Computed values

Experimentally, unstrained LaAlO3 (R-3c) has a volume of 11.05 Å³/atom (diffraction). rhombohedral perovskite LAO (-1% equibiaxial strain in (0001)) was studied in GGA-PBEsol, where its volume equals 11 Å³/atom.
Within GGA-PBEsol, NiPt₂ intermetallic (space group Fm-3m) is found to have a magnetic moment of 0.5 μB/atom.
gallium indium zirconium nitride (GaInZr₂N₄) (space group Cmmm) was studied in WC, where its density of states within about 0.2 eV of the Fermi level equals 0.256 states/eV per atom.
Within vdW-DF-cx, PdGeO₂ (space group R-3m) (-1.2% equibiaxial strain in (0001)) is found to have a computed band gap of 0.0 eV.
Within Tersoff (force field), ordered Ge₀.₁₂₅Si₀.₈₇₅ (space group Amm2) (+0.5% equibiaxial strain in (100)) is found to have an energy relative to the unstrained cell of 0.613 meV/atom and a mean in-plane stress, positive in tension of 0.963 GPa.
Within SevenNet-l3i5+D3(BJ) (machine-learned potential), hafnium zirconium titanium oxide (Hf₂ZrTiO₈) (space group I-42m) is found to have a formation energy of -3.4 eV/atom.
Within GGA-PBEsol, Ca2Ir2O5 (space group Pbam) is found to have a lowest optical phonon at the zone centre (negative if imaginary) of 48.90 cm⁻¹.
Within WC, SnSi₂Ge₃ (space group I-4m2) (remark: doubtful: the gap is so narrow that the bands may be crossed or inverted) is found to have a computed band gap of 0.1 eV.
α-molybdenum disilicide (-1.5% equibiaxial strain in (110)) was studied in GGA-PBE, where its strain normal to the (110) plane equals 0.529 %.
Within DFT-LDA, lanthanum nickel germanide (LaNi₂Ge₂) (space group I4/mmm) is found to have a density of states within about 0.2 eV of the Fermi level of 0.771 states/eV per atom.
Within PBE+U, cesium copper cobalt fluoride (CsCuCoF₅) (space group C2/c) is found to have a largest spin moment on one atom of 2.780 μB.
tantalum vanadium oxide (TaVO₅) (space group Pm) was studied in r2SCAN meta-GGA (remark: doubtful: it includes the strain energy of another functional's geometry), where its formation energy equals -2.7 eV/atom.
strontium palladium oxide (Sr₂PdO₃) (space group Immm) was studied in GGA-PBE, where its lowest optical phonon at the zone centre (negative if imaginary) equals -142.5 cm⁻¹.
Within AM05, sphalerite zinc selenide (remark: doubtful: it includes the strain energy of another functional's geometry) is found to have an energy relative to the wurtzite structure of -4.26 meV/atom.
La2NiZnO6 (space group R-3) (+3% uniaxial strain along [0001]) was studied in GGA-PBEsol (remark: without LO-TO splitting), where its highest zone-center phonon equals 641 cm-1.
GaAl₂InP₃Sb (space group P1) was studied in vdW-DF-cx (remark: doubtful: it includes the strain energy of another functional's geometry), where its formation energy equals -0.3 eV/atom.
Within r2SCAN+rVV10, cadmium tin copper oxide (CdSn₂CuO₄) (space group Pmm2) (at p = 6 GPa) is found to have a density of states within about 0.2 eV of the Fermi level of 0.413 states/eV per atom.
Within r2SCAN meta-GGA, niobium molybdenum carbide (Nb₃Mo₃C₄) (space group P4mm) (at p = 2.5 GPa) is found to have a density of states within about 0.2 eV of the Fermi level of 0.457 states/eV per atom.
Within r2SCAN+D3(BJ), Nb₂TiRe intermetallic (space group P2/m) is found to have a volume of 16 Å³/atom.
Within GGA-PBE, titanium tantalum silicide (TiTa₂Si₆) (space group C222) is found to have a longest distance from Si to its first shell of neighbours of 2.848 Å.
Within GGA-PBEsol, Cr₂CN (space group P-6m2) (-1.2% equibiaxial strain in (10-10)) is found to have a lattice constant c of 10.19 Å, a density of 6.918 g/cm³, a mean distance to the nearest neighbour of 1.988 Å, a shortest distance from Cr to its first shell of neighbours of 1.973 Å, a longest distance from Cr to its first shell of neighbours of 2.008 Å and a strain normal to the (10-10) plane of 0.670 %.
cubic potassium cadmium fluoride was studied in GGA-PBEsol, where its electron effective mass equals 0.44 m_e.
Within PET-OMat-S (machine-learned potential), cubic lithium bismuthide is found to have a lowest optical phonon at the zone centre (negative if imaginary) of 150.7 cm⁻¹.
WSe₃ (tungsten triselenide) (space group P6/mmm) was studied in GGA-PBE, where its density of states within about 0.4 eV of the Fermi level equals 0.753 states/eV per atom, its shear modulus (Hill average) equals 29.35 GPa, its Young's modulus (Hill average) equals 75.16 GPa, its elastic constant C11 equals 117.6 GPa, its elastic constant C12 equals 29.78 GPa and its elastic constant C13 equals 16.75 GPa.